## orthorhombic Al$_{4}$LiMgO$_{16}$V$_{6}$ (C222$_{1}$)
DFT (r2SCAN) results
magnetic moment: 0.00 μB per atom

## B4As3P (I-42m)
hybrid DFT (HSE06) results
calculated electronic band gap: 1.83 eV

## tetragonal InNbO$_{3}$ (P4mm)
r2SCAN+rVV10 results
volume: 14.6 Å3/atom

## orthorhombic Mo$_{3}$Sc$_{2}$Si$_{4}$ (Pnma)
DFT (r2SCAN) results
volumetric mass density: 5.82 g/cm³
ΔE vs. competing phases: -74 meV/atom
E$_{coh}$ per atom: 5.59 eV atom⁻¹
DOS(E$_{F}$): 0.26 per eV per atom

## Y2MoO6 (P321)
r2SCAN+U results
volumetric mass density: 5.19 g/cm³
ΔE vs. competing phases: 51 meV/atom

## orthorhombic InLiMg$_{2}$Te$_{4}$ (Pmn2$_{1}$)
r2SCAN+rVV10 results
volumetric mass density: 4.26 g/cm³
ΔE vs. competing phases: 5 meV/atom
E$_{coh}$ per atom: 3.11 eV atom⁻¹

## hexagonal Ca$_{3}$Pd$_{2}$RhSr$_{3}$ (P$\bar{6}$2m), (10$\bar{1}$0) face
r2SCAN+rVV10 results
work function φ: 2.53 eV

## monoclinic AsBiTe$_{3}$ (P2$_{1}$/m)
hybrid DFT (HSE06) results
calculated electronic band gap: 0.87 eV

## tetragonal As$_{2}$GaInP$_{2}$SnZn (P$\bar{4}$2$_{1}$m)
r2SCAN+rVV10 results
volumetric mass density: 5.06 g/cm³
ΔE vs. competing phases: 26 meV/atom
E$_{coh}$ per atom: 3.32 eV atom⁻¹

## hexagonal CNb$_{2}$Si (P6$_{3}$/mmc), (10$\bar{1}$0) face
DFT (r2SCAN) results
work function φ: 4.08 eV

## hexagonal GaGeTe (P6$_{3}$mc)
r2SCAN+D4 results
shear modulus: 21 GPa
Young modulus: 51 GPa

## Mg2V4O9 (C2/c)
DFT (r2SCAN) results
volume: 9.9 Å3/atom

## stannite Cu$_{2}$GeS$_{4}$Zn (I$\bar{4}$2m), interstitial H atom
r2SCAN, against HSE06's band edges results
donor ionization energy: 0.50 eV
acceptor CTL w.r.t. VBM: 1.14 eV
min(E$_{T}$ − E$_{V}$, E$_{C}$ − E$_{T}$) for the deepest defect level: 0.50 eV
ΔE$_{form}$(H_i, q = +1) at the VBM: 1.05 eV

## Zn2Sn3Ta2O13 (P-1), (101) surface
DFT (r2SCAN) results
γ$_{surf}$: 1.15 J/m²

## monoclinic Li$_{7}$O$_{12}$Ti$_{4}$ (P2/m)
r2SCAN+U results
volume: 9.3 Å3/atom

## monoclinic AgCl$_{6}$CuRe (P2$_{1}$)
r2SCAN+rVV10 results
bulk modulus K: 30 GPa

## HgIn2Te2 (P21/m)
r2SCAN+rVV10 results
volumetric mass density: 7.55 g/cm³
ΔE vs. competing phases: 86 meV/atom
E$_{coh}$ per atom: 2.47 eV atom⁻¹
DOS(E$_{F}$): 0.35 per eV per atom

## W3Au2C2 (P63/mmc)
DFT (r2SCAN) results
E$_{form}$: 0.01 eV atom⁻¹

## Bi3SbS6 (Pmc21)
r2SCAN+rVV10 results
volume: 25.0 Å3/atom

## rhombohedral Bi$_{2}$S$_{2}$Se (R$\bar{3}$m)
r2SCAN+rVV10 results
volume: 27.2 Å3/atom

## rhombohedral GaNiSn (R$\bar{3}$m)
DFT (PBEsol) results
volumetric mass density: 7.98 g/cm³
ΔE vs. competing phases: 51 meV/atom
DOS(E$_{F}$): 0.35 per eV per atom

## SrCa3Zr16C12N8 (R-3m), (0001) surface
DFT (r2SCAN) results
γ$_{surf}$: 1.51 J/m²

## WC (P63/mmc)
DFT (r2SCAN) results
volume: 10.2 Å3/atom
measured: WC (P-6m2): volume 10.32 Å³/atom (diffraction)

## hexagonal Be$_{9}$N$_{8}$Sc$_{2}$ (P6$_{3}$/mmc)
DFT (r2SCAN) results
shear modulus: 179 GPa
Young modulus: 420 GPa

## Th3PuTiN5 (Imm2)
DFT (r2SCAN) results
volumetric mass density: 11.15 g/cm³
ΔE vs. competing phases: 64 meV/atom
E$_{coh}$ per atom: 6.66 eV atom⁻¹
DOS(E$_{F}$): 0.30 per eV per atom

## monoclinic O$_{8}$TlW$_{2}$Y (C2/c)
r2SCAN+rVV10 results
volume: 13.1 Å3/atom

## tetragonal AcO$_{3}$V (I4/mcm)
hybrid DFT (HSE06) results
calculated electronic band gap: 2.76 eV

## hexagonal BCo$_{3}$GeY (P6/mmm), (0001) face
DFT (r2SCAN) results
work function φ: 4.01 eV

## Hf4Zr2SiN8 (I4/mmm)
DFT (r2SCAN) results
volumetric mass density: 9.67 g/cm³
ΔE vs. competing phases: 158 meV/atom
E$_{coh}$ per atom: 7.00 eV atom⁻¹
DOS(E$_{F}$): 0.20 per eV per atom

## Na2AgAl13Te20 (P1)
DFT (r2SCAN) results
volume: 32.4 Å3/atom

## orthorhombic Al$_{2}$N$_{4}$Sr$_{3}$ (Pnna)
DD-RSH-CAM with spin-orbit coupling results
calculated smallest vertical gap relative to the band gap E$_{g}$, both from DD-RSH-CAM: 0.07 eV

## MoO3 (Fdd2)
DFT (r2SCAN) results
volume: 15.2 Å3/atom
measured: MoO3 (Pnma): volume 12.69 Å³/atom (diffraction)